First-principles data

[r2SCAN meta-GGA] orthorhombic MgSiN2 (Pna21), B substituting for Si, 1 in 8: calculated max. energy gap near E_F = 4.340 eV, calculated HOMO-LUMO gap = 0.000 eV [experiment: undoped MgSiN2 (wurtzite-type superstructure, orthorhombic, Pna21): band gap 5.6 eV (powder, X-ray absorption and emission spectroscopy)]
[HSE06 hybrid DFT] tetragonal KSb₄F₁₃ (I4̄), neutral missing Sb atom, calculated in a cell of 36 atoms: calculated max. energy gap near E_F = 2.393 eV, calculated HOMO-LUMO gap = 2.198 eV, M_tot per cell = 1 μB, highest spin magnetic moment among all atomic sites = 0.174 μB
[HSE06 hybrid DFT] Mg2SiO4 (Cmc21), Re substituting for Si, 1 in 6: calculated max. energy gap near E_F = 2.475 eV, calculated HOMO-LUMO gap = 2.475 eV, M_tot per cell = 3 μB, highest spin magnetic moment among all atomic sites = 1.679 μB [experiment: undoped Mg2SiO4 (forsterite, Pnma): band gap 8.4 eV (single crystal)]
[HSE06 hybrid DFT] orthorhombic Mg₂BiAsO₆ (Cmcm), P replacing O (3-fold site), 8.33% P doping (remark: doubtful: a missing or small moment may come from starting with too little spin, or none): calculated max. energy gap near E_F = 2.061 eV, calculated HOMO-LUMO gap = 0.000 eV, M_tot per cell = 0.000 μB, highest spin magnetic moment among all atomic sites = 0.000 μB
[MS0] WSTe, neutral W vacancy (12-fold site) in a sheet, 36-atom cell (remark: doubtful): calculated max. energy gap near E_F = 0.333 eV
[HSE06 hybrid DFT] BaGe2 (Pnma), Si substituting for Ge (site 1 of 3), 1 in 32: calculated max. energy gap near E_F = 1.111 eV, calculated HOMO-LUMO gap = 1.111 eV [experiment: undoped BaGe2 (orthorhombic, Pnma): band gap 1.0 eV]
[DD-RSH-CAM] rhombohedral CsYIn₂Cl₆ (R3): calculated max. energy gap near E_F = 5.107 eV, calculated HOMO-LUMO gap = 5.107 eV
[rev-vdW-DF2] rhombohedral Cd₂Zn₂SSe₃ (R3m): calculated max. energy gap near E_F = 0.483 eV, calculated HOMO-LUMO gap = 0.483 eV